DFT results

compound	symmetry	system	lab value	theory	remark	result
Al₂NiIr₂Zr₃Mg	Amm2	-	-	DFT-PBEsol	-	density of states within about 0.2 eV of the Fermi level 0.643 states/eV per atom; shear modulus (Hill average) 62.79 GPa; Young's modulus (Hill average) 165.3 GPa; Poisson's ratio (Hill average) 0.317; longitudinal speed of sound in a polycrystal 5.193 km/s; transverse speed of sound in a polycrystal 2.691 km/s
RbKCa2Sb2	P4mm	-	-	evGW0@PBEsol	-	computed band gap 2.31 eV
NbCu2	I4/mmm	-	-	BEEF-vdW	-	volume 14.3 Å³/atom
B2 CoSc	-	-	-	r2SCAN+rVV10	-	energy of formation -0.31 eV/atom
RbNaZn2As2	P-3m1	-	-	DFT-PBEsol	-	bulk modulus 36 GPa
Al₅N₂P₃	R3m	-	-	DFT-HSE06	-	volume 16.1 Å³/atom
GaV₃O₆	R3	lattice parameters set to ScV₃O₆ values	-	DFT-PBEsol	-	net moment 0.60 μB/atom
Ba2SrIn2P4	C2/m	-	-	SOGGA	doubtful: the gap is so narrow that the bands may be inverted	hole mass (harmonic mean over directions) 0.562 m_e
BaSi2	P4332	+2.4% biaxial strain in the (001) plane, other dimensions held	-	DFT-r2SCAN	-	energy relative to the unstrained cell 11.46 meV/atom; mean in-plane stress, positive in tension 2.828 GPa
ordered AlP₀.₄As₀.₄Sb₀.₂	R3m	P = 1.5 GPa	-	GFN1-xTB (tight binding)	-	volume 21.6 Å³/atom
MnP-type PtGe	Pnma	-3% biaxial strain in the (001) plane	unstrained PtGe (Pnma): volume = 16.14 Å³/atom (diffraction)	DFT-r2SCAN	-	volume 16.0 Å³/atom
BaSrPtI	P21/m	-	-	MACE-MPA-0 (machine-learned potential)	-	energy of formation -1.17 eV/atom
SrCaCu2As2	P-3m1	-	-	DFT-PBEsol	-	lowest optical phonon at the zone centre (negative if imaginary) 82.09 cm⁻¹
Sc2RuAl	Fm-3m	-	-	DFT-PBEsol	-	energy of formation -0.50 eV/atom
WGe2	I4/mmm	-0.75% uniaxial strain along [100]	-	DFT-r2SCAN	-	density of states within about 0.2 eV of the Fermi level 0.215 states/eV per atom; mean Fermi velocity 4.670 10⁵ m/s; energy relative to the unstrained cell 0.826 meV/atom; uniaxial stress, positive in tension -2.291 GPa
ZnSnBi2	I-42d	-	-	PET-OMat-S (machine-learned potential)	metallic, and in good metals electrons carry most of the heat; the lattice part leaves out scattering by electrons, so may be too high	lowest optical phonon at the zone centre (negative if imaginary) 33.79 cm⁻¹; mean lattice thermal conductivity at 300 K 4.213 W/(m K); lattice thermal conductivity across the c axis at 300 K 4.143 W/(m K); lattice thermal conductivity along the c axis at 300 K 4.354 W/(m K); mean lattice thermal conductivity at 300 K with a single isotope of each element 4.242 W/(m K)
BaPdCuSi	R3m	-	-	MS-B86bl	-	energy of formation -0.45 eV/atom
ZrSi5N8	F-43m	-	-	DFT-PBEsol	-	volume 9.2 Å³/atom
Ga₂NSb	Pmc2₁	-	-	MACE-MPA-0 (machine-learned potential)	doubtful: it relaxed to a cell whose proportions differ from the given one's by over 8%; without LO-TO splitting	top optical phonon 368 cm-1
BiHgNa₂	Cmcm	-	-	SevenNet-0 (machine-learned potential)	doubtful: it relaxed to a cell whose proportions differ from the given one's by over 8%	energy of formation -0.33 eV/atom
MnCo7	Fm-3m	-	-	DFT (LDA)	doubtful	energy of formation 0.03 eV/atom
Mo₂PtReS₈	P-6m2	-	-	rVV10	-	bulk modulus 49 GPa
ordered PbGe₀.₅Sn₀.₅	P3m1	ε_biax = -2.4% in the (0001) plane	-	DFT-PBEsol	-	lowest optical phonon at the zone centre (negative if imaginary) 17.81 cm⁻¹
ZrSe2	Pbca	-	-	DFT-r2SCAN	without LO-TO splitting	top optical phonon 264 cm-1
Na2CdSnSe3S	P1	-	-	DFT-HSE06	-	computed band gap 2.48 eV
GeSbTe₃	P2₁/m	P = 1 GPa	-	rVV10	without LO-TO splitting	top optical phonon 170 cm-1
GeSiC2	P-6m2	+1.5% uniaxial strain along [1-100]	-	r2SCAN+D3(BJ)	doubtful: two programs disagree under rev-vdW-DF2	lattice thermal conductivity along the c axis at 300 K 2.248 W/(m K)
SnCuLiMgS₄	I-4	ε_biax = +1% in the (001) plane	-	DFT-HSE06	-	lattice constant a 5.621 Å; lattice constant c 10.93 Å; density 3.286 g/cm³; mean distance to the nearest neighbour 2.379 Å; shortest distance from Cu to its first shell of neighbours 2.346 Å; longest distance from Cu to its first shell of neighbours 2.346 Å
Cu₃TlS₂	C2/m	-	-	r2SCAN0	-	computed band gap 2.01 eV
Ga₅InN₃As₃	P3m1	-	-	DFT-r2SCAN	-	density of states within about 0.4 eV of the Fermi level 0.127 states/eV per atom
LiZn2GaSe4	I-42m	-	-	DFT-PBEsol	-	elastic constant C13 43.39 GPa; elastic constant C33 72.09 GPa; elastic constant C44 31.75 GPa; Poisson's ratio (Hill average) 0.309; longitudinal speed of sound in a polycrystal 4.128 km/s; transverse speed of sound in a polycrystal 2.171 km/s
Sn₂BiNaO₆	R3	-	-	WC	-	computed band gap 1.96 eV